DFT results

* TiNbN2 (P-6m2): r2SCAN wavenumber of the lowest-lying optical phonon at the Brillouin zone centre (negative if imaginary) 186.4 1/cm, basal-plane ρ_e-ph at 300 K 55.72 micro-ohm cm, ρ_c (phonon-limited, 300 K) 115.7 micro-ohm cm, total EPC strength λ 0.787, average distance an electron travels between collisions at 300 K 2.521 nm
* CuPt-ordered GaAlAs2: vdW-DF-cx hole eff. mass (directional harmonic avg.) 0.176 m0
* antifluorite magnesium stannide (Fm-3m): LDA density of states within about 0.2 eV of the Fermi energy 0.073 states/eV per atom
* α-titanium (P6_3/mmc): PBEsol single-crystal elastic constant C13 82.61 GPa, single-crystal elastic constant C33 200.4 GPa, single-crystal elastic constant C44 41.92 GPa, Hill-averaged Poisson ratio 0.332, polycrystalline P-wave velocity 6.130 km/s, transverse acoustic velocity v_T in polycrystalline form 3.074 km/s [measured: C13 = 69 GPa (hcp, single crystal, 298 K), C33 = 180.7 GPa (hcp, single crystal, 298 K), C44 = 46.7 GPa (single crystal, 300 K), Poisson's ratio = 0.34 (>99% purity), longitudinal speed of sound = 6070 m/s, or 6.07 km/s (298 K), transverse speed of sound = 3.039 km/s (hcp, polycrystal, textured rolled and annealed plate)]
* L12 scandium trialuminide, +0.8% (111) biaxial strain: PBEsol cell parameter a 4.089 Å, mass per unit volume 3.059 g/cm3, mean NN distance 2.880 Å, shortest center-to-vertex distance in the Sc coordination polyhedron 2.880 Å, maximum first-shell bond length around scandium 2.902 Å, out-of-plane strain normal to (111) -0.375 % [measured: unstrained ScAl3 (cubic, Pm-3m): a = 4.104 Å; unstrained ScAl3 (Pm-3m): density = 3.032 g/cm³ (X-ray density)]
* zirconium monotelluride (P-6m2), [0001] axis strained uniaxially by +1.2%: r2SCAN ⟨ε_⊥⟩ -0.492 %
* lanthanum aluminate (P-6m2): PBE mean atomic volume 17.0 Å³/atom [measured: LaAlO3 (Pm-3m): volume = 11.11 Å³/atom (diffraction)]
* fcc palladium: PBEsol density of states within about 0.2 eV of the Fermi energy 2.138 states/eV per atom, mean magnitude of the group velocity on the Fermi surface 2.968 10⁵ m/s, polarization-averaged intraband plasma energy 7.458 eV, ρ × λ (directional average) 4.086 10⁻¹⁶ Ω m² [measured: plasma energy = 5.67 eV (from infrared Drude fit, optical)]